First-principles data

1. Heusler MnCo2Si (Fm-3m), Re substituting for Co, 1 in 16: r²SCAN (remark: doubtful) energy of substitution 1.08 eV
2. CsAuTe2Se (C2/c), neutral Cs vacancy, 40-atom cell, from the pure elements: WC (remark: doubtful: it includes the strain energy of another functional's geometry) E_form 3.42 eV
3. orthorhombic ZnCdMg2O4 (Cmmm): GGA-PBEsol (remark: doubtful) harmonic average of the effective mass of holes over crystal directions 0.678 mₑ
4. pyrite-type MgO2, Ag substituting for Mg, 1 out of 16: DFT-LDA total magnetic moment per cell 1 μB, largest local magnetic moment (spin contribution) 0.352 μB
5. tetragonal CdCs2GeTe4 (100) surface (I-42m), film 18.0 angstroms in thickness: r²SCAN+D3(BJ) calculated Eg (direct) 1.213 eV
6. monoclinic Ti3NbO8 (Cm), P substituting for O (site 3 of 8), 1 out of 24: GGA-PBEsol energy of substitution 6.25 eV
7. zircon-type VLuO4 (I4_1/amd): DD-RSH-CAM calculated largest energy gap near the Fermi level 6.083 eV, calculated highest occupied to lowest unoccupied eigenvalue gap 6.083 eV; vs lab value: band gap 3.87 eV (luminescence excitation spectra)
8. hexagonal Al4Ag6Y (P-6m2), In substituting for Ag (11-fold site), 1 out of 18: rev-vdW-DF2 (remark: doubtful: it includes the strain energy of another functional's geometry) energy of substitution 0.34 eV